First-principles data

Within GLLB-SC, ilmenite-type ZnSiO3 [R-3, No. 148] is found to have a calculated band gap of 6.47 eV.
CO2 [C2, No. 5] was studied in DD-r2SCANH, where its calculated band gap equals 12.52 eV.
Mg3Se2Te [Imm2, No. 44] was studied in HLE16, where its calculated band gap equals 3.23 eV.
Within DD-PBE0, KNaHfF6 [P312] is found to have a calculated band gap of 13.59 eV.
Within HSE06, Cs4BeSb2 [R-3m, No. 166] is found to have a calculated band gap of 1.60 eV.
Within optB88-vdW, La2PdCuGe2 [P-6m2, No. 187] (uniaxially strained by +1.6% along [1-100]) is found to have a calculated band gap of 0.00 eV.
Within HSE06, CdPb3Se2STe [Cm] (on the lattice of CdHg3Se2STe) is found to have a calculated band gap of 1.15 eV.
K2LiAlH6 [Fm-3m] (at 1.5 GPa) was studied in rev-vdW-DF2, where its calculated band gap equals 2.74 eV.
Within PBEsol, BaBiSe3 [C2/m] is found to have a calculated band gap of 0.94 eV. Experimentally, BaBiSe3 (orthorhombic BaBiSe3 type, P212121) has a band gap of 0.9 eV (powder, 300 K, diffuse reflectance).
Mg2Mn3O8 [P63mc, No. 186] was studied in vdW-DF-cx (remark: doubtful: the cells may differ in a second way, such as a distortion that only some of them made, so their differences needn't come from the stated change), where its calculated band gap equals 0.61 eV.
Within HSE06, TiAl3 [I4/mmm, No. 139] (lattice fixed to that of CrAl3) is found to have a calculated band gap of 0.00 eV. When unstrained TiAl3 (phase not stated) is measured, the band gap is 0 eV (metallic, no gap).
ReB2 [R-3m, No. 166] (biaxially strained by -1.6% in the (10-10) plane) was studied in r2SCAN, where its calculated band gap equals 0.00 eV.
In2AlAs2Bi [Imm2, No. 44] was studied in r2SCAN+D4, where its calculated band gap equals 0.00 eV.
Within HSE06, BaCaBeSb2 [Cmc21, No. 36] is found to have a calculated band gap of 0.63 eV.
Ta5Cr [C2/m, No. 12] (uniaxially strained by +2% along [001]) was studied in HSE06, where its calculated band gap equals 0.00 eV.
Bi2O2Se [I4/mmm, No. 139] (biaxially strained by +1.5% in the (110) plane) was studied in B1WC, where its calculated band gap equals 1.23 eV.
Within HSE06, rock-salt ZrN [Fm-3m] (-3% uniaxial strain along [111]) is found to have a calculated band gap of 0.00 eV. In experiments on unstrained ZrN (NaCl type, Fm-3m), the band gap is 0 eV (a metal, no gap).
Within HSEsol+SOC, Ta4Ni3 [P6/mmm, No. 191] is found to have a calculated band gap of 0.00 eV.
Within r2SCAN, RbMgSbCl6 [P312, No. 149] (lattice fixed to that of RbMgSbBr6) is found to have a calculated band gap of 3.57 eV.
HfVSe3Te [P3m1, No. 156] was studied in rVV10, where its calculated band gap equals 0.00 eV.
Within r2SCAN0+SOC, CaPtWO6 [P312, No. 149] (lattice fixed to that of SrPtWO6) is found to have a calculated band gap of 4.26 eV.
InB3N2As2 [Amm2] was studied in HSE06 (remark: doubtful: it relaxed to a cell whose proportions differ from the given one's by over 8%), where its calculated band gap equals 0.00 eV.
Within vdW-DF-cx, Zn3MoN4 [Pmn21] is found to have a calculated band gap of 2.11 eV.
Within HSE06, MgHg3SSe2Te [Cm, No. 8] (biaxially strained by +1.2% in the (100) plane) is found to have a calculated band gap of 0.72 eV.
Li2BeSi [F-43m] was studied in PBE0, where its calculated band gap equals 1.37 eV.
Within WC, Ti3Pt3GeSi2 [Imm2, No. 44] is found to have a calculated band gap of 0.90 eV.
V2CN [P-6m2, No. 187] was studied in HSE06, where its calculated band gap equals 0.00 eV.
Cu3Si [Pmmm, No. 47] was studied in HSE06, where its calculated band gap equals 0.00 eV.
Within r2SCAN, MoB3 [R-3m] (+1.6% biaxial strain in the (0001) plane) is found to have a calculated band gap of 0.00 eV.
LiLa2CuO2S2 [P-4m2, No. 115] was studied in DD-PBE0, where its calculated band gap equals 3.49 eV.
Zr2CoNi [P21/m, No. 11] (biaxially strained by +1% in the (001) plane) was studied in HSE06, where its calculated band gap equals 0.00 eV.
Within PBEsol+DMFT, Ca2Rh3Al [R-3m, No. 166] is found to have a calculated band gap of 0.00 eV.